Simulation summary

Compound & Space group & Case & Functional & Result & experimental value \\
\hline
trigonal ordered In0.5Ga0.5N & P3m1 & - & vdW-DF2 & calculated minimum direct band gap 0.428 eV & In0.5Ga0.5N (alloy, wurtzite, P63mc): band gap 1.75 eV (film, 295 K, optical absorption) \\
monoclinic Ge1 Mg1 O3 & C2/m & point defect V(O)× (next to 3 Ge and 1 Mg), periodic cell with 30 atoms & DFT (PBEsol) & average outward displacement of the defect's nearest neighbors -0.067 Å; largest displacement of a host atom 1.147 Å & - \\
HfZr3O8 & Pmm2 & neutral Li interstitial, 24-atom cell & DFT (PBEsol) & largest displacement of a host atom 0.179 Å & - \\
hexagonal ordered Hg0.5Zn0.5S & P63mc & - & r2SCAN meta-GGA & mean atomic volume 22.6 Å^3/atom & - \\